Relaxed structures from a DFT study of Ta on Ga's site in GaAs (F-43m)

They can include metastable forms, forms that only their symmetry keeps from distorting, and reference structures, such as a clean host or a free molecule. Many lattices were held, and may come from another functional.

A supercell with the defect (32 As, 31 Ga and 1 Ta atoms, charge +1, net moment 1 μB), relaxed in r2SCAN:
64
Lattice="0 11.3437 0 -11.3437 0 0 0 0 11.3437" pbc="T T T"
Ga -2.874 2.871 0.019
Ga -5.672 5.671 0
Ga 0 5.67 0
Ga -8.47 8.47 0.019
Ga -5.672 11.342 0
Ta 0 11.342 0
As -9.887 1.45 1.425
As -4.266 1.421 1.42
As -7.078 4.265 1.426
As -1.422 4.264 1.419
As -9.921 7.077 1.418
As -4.266 7.077 1.426
As -7.077 9.92 1.42
As -1.457 9.891 1.425
Ga -5.671 2.841 2.843
Ga -8.503 5.671 2.842
Ga -2.841 5.67 2.842
Ga -5.673 8.501 2.843
Ga -2.866 0.022 2.859
Ga -0.026 2.862 2.858
Ga -11.318 8.479 2.858
Ga -8.478 11.319 2.859
As -7.086 1.422 4.259
As -1.416 1.413 4.257
As -9.92 4.254 4.257
As -4.253 4.253 4.259
As -7.091 7.088 4.259
As -1.423 7.087 4.257
As -9.927 9.927 4.257
As -4.258 9.919 4.259
Ga -8.508 2.834 5.675
Ga -2.835 2.834 5.67
Ga -5.672 5.67 5.672
Ga 0 5.67 5.672
Ga -8.508 8.507 5.67
Ga -2.836 8.507 5.674
Ga -5.672 11.342 5.672
Ga 0 11.342 5.672
As -9.927 1.413 7.087
As -4.258 1.422 7.085
As -7.091 4.253 7.085
As -1.423 4.254 7.087
As -9.92 7.087 7.087
As -4.253 7.088 7.085
As -7.086 9.918 7.085
As -1.416 9.927 7.087
Ga -8.478 0.022 8.485
Ga -5.673 2.841 8.501
Ga -11.318 2.862 8.487
Ga -8.503 5.67 8.503
Ga -2.841 5.671 8.503
Ga -5.671 8.501 8.501
Ga -0.026 8.479 8.486
Ga -2.866 11.319 8.485
As -7.077 1.421 9.924
As -1.457 1.45 9.919
As -9.921 4.264 9.926
As -4.266 4.265 9.918
As -7.078 7.077 9.918
As -1.422 7.077 9.926
As -9.887 9.891 9.919
As -4.266 9.92 9.924
Ga -8.47 2.871 11.325
Ga -2.874 8.47 11.325

A supercell with the defect (108 As, 107 Ga and 1 Ta atoms, charge +1, net moment 1 μB), relaxed in r2SCAN:
216
Lattice="0 17.0155 0 -17.0155 0 0 0 0 17.0155" pbc="T T T"
Ga -11.331 0 0
Ga -5.685 0 0
Ta 0 0 0
Ga -8.508 2.84 0
Ga -2.879 2.879 0.021
Ga -5.685 5.685 0.006
Ga 0 5.685 0
Ga -14.175 8.508 0
Ga -8.508 8.508 0
Ga -2.84 8.508 0
Ga -11.331 11.331 0.006
Ga 0 11.331 0
Ga -14.136 14.136 0.021
Ga -8.508 14.176 0
As -9.921 1.419 1.419
As -4.272 1.424 1.42
As -15.56 1.455 1.422
As -12.742 4.274 1.422
As -7.094 4.257 1.42
As -1.424 4.272 1.42
As -15.596 7.094 1.419
As -9.922 7.094 1.421
As -4.258 7.094 1.42
As -12.758 9.921 1.42
As -7.094 9.921 1.421
As -1.42 9.921 1.419
As -15.592 12.743 1.42
As -4.274 12.741 1.422
As -9.922 12.758 1.42
As -12.744 15.591 1.42
As -7.095 15.596 1.419
As -1.456 15.56 1.422
Ga -8.508 0 2.839
Ga -11.334 2.84 2.834
Ga -5.683 2.844 2.846
Ga -14.176 5.681 2.834
Ga -8.508 5.675 2.84
Ga -2.844 5.684 2.846
Ga -11.341 8.507 2.84
Ga -5.674 8.509 2.84
Ga 0 8.508 2.839
Ga -14.171 11.332 2.846
Ga -8.507 11.341 2.84
Ga -2.839 11.334 2.834
Ga -11.332 14.172 2.846
Ga -5.681 14.176 2.834
Ga -2.867 0.026 2.859
Ga -0.026 2.868 2.859
Ga -16.99 14.148 2.859
Ga -14.148 16.99 2.859
As -12.754 1.424 4.256
As -7.095 1.419 4.258
As -1.417 1.417 4.26
As -15.591 4.261 4.256
As -9.925 4.255 4.258
As -4.256 4.256 4.257
As -12.76 7.091 4.258
As -7.09 7.09 4.257
As -1.419 7.094 4.258
As -15.597 9.921 4.258
As -9.925 9.925 4.257
As -4.256 9.925 4.258
As -12.76 12.759 4.257
As -7.091 12.76 4.258
As -1.424 12.754 4.256
As -15.599 15.599 4.26
As -9.921 15.596 4.258
As -4.262 15.591 4.256
Ga -5.676 0.004 5.675
Ga 0 0 5.681
Ga -14.181 2.835 5.674
Ga -8.509 2.838 5.677
Ga -2.84 2.841 5.676
Ga -11.343 5.672 5.674
Ga -5.674 5.674 5.676
Ga -0.004 5.676 5.675
Ga -14.177 8.507 5.677
Ga -8.508 8.508 5.674
Ga -2.838 8.509 5.677
Ga -17.011 11.339 5.675
Ga -11.341 11.342 5.676
Ga -5.672 11.343 5.674
Ga -14.175 14.175 5.676
Ga -8.506 14.178 5.677
Ga -2.835 14.181 5.674
Ga -11.339 17.011 5.675
As -15.597 1.418 7.092
As -9.927 1.419 7.092
As -4.254 1.417 7.09
As -12.763 4.253 7.089
As -7.09 4.254 7.092
As -1.418 4.253 7.09
As -15.597 7.088 7.092
As -9.926 7.09 7.091
As -4.255 7.089 7.092
As -12.761 9.926 7.092
As -7.09 9.926 7.091
As -1.419 9.927 7.092
As -15.598 12.762 7.09
As -9.926 12.761 7.092
As -4.253 12.763 7.089
As -12.762 15.598 7.09
As -7.089 15.597 7.092
As -1.419 15.597 7.092
Ga -14.178 0 8.508
Ga -8.508 0 8.508
Ga -2.837 0 8.508
Ga -11.344 2.837 8.508
Ga -5.671 2.837 8.507
Ga 0 2.838 8.508
Ga -14.179 5.671 8.508
Ga -8.508 5.673 8.508
Ga -2.837 5.671 8.507
Ga -11.342 8.508 8.508
Ga -5.673 8.508 8.508
Ga 0 8.508 8.508
Ga -14.179 11.344 8.507
Ga -8.508 11.343 8.508
Ga -2.837 11.344 8.508
Ga -11.344 14.179 8.507
Ga -5.671 14.179 8.508
Ga 0 14.178 8.508
As -12.762 1.417 9.926
As -7.089 1.419 9.924
As -1.419 1.418 9.924
As -15.598 4.253 9.926
As -9.926 4.254 9.923
As -4.253 4.253 9.927
As -12.761 7.089 9.923
As -7.09 7.09 9.925
As -1.419 7.088 9.924
As -15.597 9.927 9.924
As -9.926 9.926 9.925
As -4.255 9.926 9.923
As -12.763 12.763 9.927
As -7.09 12.761 9.923
As -1.418 12.762 9.926
As -15.597 15.597 9.924
As -9.927 15.597 9.924
As -4.254 15.598 9.926
Ga -11.339 0.004 11.34
Ga 0 0 11.334
Ga -14.175 2.841 11.339
Ga -8.506 2.838 11.338
Ga -2.835 2.835 11.341
Ga -17.011 5.676 11.34
Ga -11.341 5.674 11.339
Ga -5.672 5.672 11.341
Ga -14.177 8.509 11.338
Ga -8.508 8.508 11.341
Ga -2.838 8.507 11.338
Ga -11.343 11.343 11.341
Ga -5.674 11.342 11.339
Ga -0.004 11.339 11.34
Ga -14.181 14.181 11.341
Ga -8.509 14.178 11.338
Ga -2.84 14.175 11.339
Ga -5.676 17.011 11.34
As -15.599 1.417 12.756
As -9.921 1.419 12.757
As -4.262 1.424 12.76
As -12.76 4.256 12.759
As -7.091 4.255 12.758
As -1.424 4.261 12.76
As -15.597 7.094 12.757
As -9.925 7.09 12.758
As -4.256 7.091 12.758
As -12.76 9.925 12.758
As -7.09 9.925 12.758
As -1.419 9.921 12.757
As -15.591 12.754 12.76
As -9.925 12.76 12.758
As -4.256 12.759 12.759
As -12.754 15.591 12.76
As -7.095 15.596 12.757
As -1.417 15.599 12.756
Ga -14.148 0.026 14.156
Ga -8.508 0 14.176
Ga -11.332 2.844 14.169
Ga -5.681 2.84 14.181
Ga -16.99 2.868 14.156
Ga -14.171 5.684 14.169
Ga -8.507 5.675 14.175
Ga -2.839 5.681 14.181
Ga -11.341 8.509 14.175
Ga -5.674 8.507 14.175
Ga 0 8.508 14.176
Ga -14.176 11.334 14.181
Ga -8.508 11.341 14.175
Ga -2.844 11.332 14.169
Ga -0.026 14.148 14.156
Ga -11.334 14.176 14.181
Ga -5.683 14.172 14.169
Ga -2.867 16.99 14.156
As -12.744 1.424 15.596
As -7.095 1.419 15.597
As -1.456 1.455 15.594
As -15.592 4.272 15.596
As -9.922 4.257 15.596
As -4.274 4.274 15.593
As -12.758 7.094 15.596
As -7.094 7.094 15.595
As -1.42 7.094 15.597
As -15.596 9.921 15.597
As -9.922 9.921 15.595
As -4.258 9.921 15.596
As -12.742 12.741 15.593
As -1.424 12.743 15.596
As -7.094 12.758 15.596
As -15.56 15.56 15.594
As -9.921 15.596 15.597
As -4.272 15.591 15.596
Ga -14.136 2.879 16.994
Ga -11.331 5.685 17.009
Ga -5.685 11.331 17.009
Ga -2.879 14.136 16.994

A supercell with the defect (32 As, 31 Ga and 1 Ta atoms, charge +1, net moment 1 μB), relaxed in HSE06 with r2SCAN's correction to the forces for the k-mesh:
64
Lattice="0 11.3332 0 -11.3332 0 0 0 0 11.3332" pbc="T T T"
Ga -2.872 2.864 0.025
Ga -5.67 5.664 0
Ga 0 5.666 0
Ga -8.464 8.47 0.024
Ga -5.667 11.332 0
As -9.884 1.433 1.441
As -4.265 1.421 1.421
As -7.078 4.256 1.422
As -1.418 4.257 1.414
As -9.915 7.077 1.413
As -4.26 7.072 1.422
As -7.07 9.914 1.421
As -1.465 9.901 1.441
Ga -5.668 2.841 2.842
Ga -8.499 5.667 2.835
Ga -2.835 5.664 2.835
Ga -5.668 8.492 2.84
Ga -2.868 0.023 2.863
Ga -0.031 2.856 2.859
Ga -11.305 8.478 2.855
Ga -8.467 11.316 2.863
As -1.419 7.081 4.249
As -7.074 1.423 4.26
As -1.419 1.416 4.26
As -9.911 4.25 4.251
As -4.248 4.254 4.253
As -7.085 7.08 4.252
As -9.914 9.919 4.256
As -4.256 9.909 4.256
Ga -8.498 2.835 5.669
Ga -2.836 2.837 5.668
Ga -5.667 5.666 5.667
Ga 0 5.666 5.668
Ga -8.498 8.498 5.665
Ga -2.835 8.496 5.665
Ga -5.663 11.331 5.663
Ga 0 11.331 5.667
As -9.915 1.413 7.076
As -4.259 1.423 7.074
As -1.419 4.25 7.084
As -7.085 4.254 7.08
As -9.912 7.085 7.083
As -4.247 7.08 7.079
As -7.069 9.909 7.069
As -1.42 9.919 7.076
Ga -8.454 0.024 8.461
Ga -5.668 2.84 8.493
Ga -11.305 2.853 8.481
Ga -8.499 5.667 8.498
Ga -2.834 5.668 8.499
Ga -5.664 8.493 8.493
Ga -0.03 8.479 8.478
Ga -2.867 11.315 8.472
As -7.07 1.421 9.913
As -1.463 1.439 9.905
As -9.914 4.257 9.919
As -4.258 4.259 9.908
As -7.074 7.076 9.909
As -1.418 7.079 9.921
As -9.857 9.904 9.885
As -4.262 9.914 9.912
Ga -8.473 2.857 11.315
Ga -2.871 8.47 11.315
Ta -11.331 11.321 11.326

A supercell with the defect (32 As, 31 Ga and 1 Ta atoms, charge +1, net moment 1 μB), relaxed in PBEsol with r2SCAN's correction to the forces for the k-mesh:
64
Lattice="0 11.3667 0 -11.3667 0 0 0 0 11.3667" pbc="T T T"
Ga -2.872 2.869 0.04
Ga -8.497 8.493 0.04
As -4.275 1.416 1.424
As -7.117 4.249 1.424
As -1.416 4.27 1.421
As -9.949 7.089 1.425
As -4.269 7.098 1.422
As -7.096 9.951 1.42
As -9.964 1.398 1.456
As -1.424 9.939 1.462
Ga -5.689 2.84 2.847
Ga -8.526 5.677 2.849
Ga -2.845 5.678 2.84
Ga -5.689 8.522 2.84
Ga -2.868 0.026 2.877
Ga -0.013 2.865 2.869
Ga -11.338 8.499 2.876
Ga -8.5 11.35 2.872
As -7.1 1.427 4.276
As -1.421 1.429 4.275
As -9.941 4.267 4.277
As -4.268 4.266 4.258
As -7.1 7.099 4.258
As -1.43 7.098 4.263
As -9.937 9.945 4.277
As -4.27 9.937 4.265
Ga -0.002 -0.001 5.682
Ga -8.521 2.845 5.694
Ga -2.851 2.85 5.68
Ga -5.684 5.683 5.683
Ga -0.003 5.689 5.679
Ga -8.516 8.515 5.681
Ga -2.851 8.516 5.683
Ga -5.68 11.364 5.682
As -9.947 1.42 7.095
As -4.266 1.426 7.095
As -7.099 4.267 7.106
As -1.432 4.278 7.089
As -9.942 7.099 7.095
As -4.266 7.101 7.106
As -7.092 9.935 7.093
As -1.423 9.942 7.089
Ga -8.487 0.021 8.49
Ga -5.68 2.845 8.521
Ga -11.343 2.886 8.483
Ga -8.522 5.685 8.521
Ga -2.84 5.692 8.527
Ga -5.676 8.527 8.528
Ga -0.006 8.514 8.499
Ga -2.853 11.357 8.498
As -7.094 1.422 9.941
As -1.423 1.47 9.92
As -9.945 4.273 9.942
As -4.261 4.266 9.938
As -7.101 7.105 9.937
As -1.412 7.107 9.943
As -9.902 9.941 9.932
As -4.26 9.954 9.944
Ga -8.528 2.839 11.345
Ga -2.868 8.499 11.343
Ta -0.023 11.352 11.342
Ga -5.684 -0.001 11.362
Ga -5.695 5.671 11.365
Ga -0.002 5.683 11.362
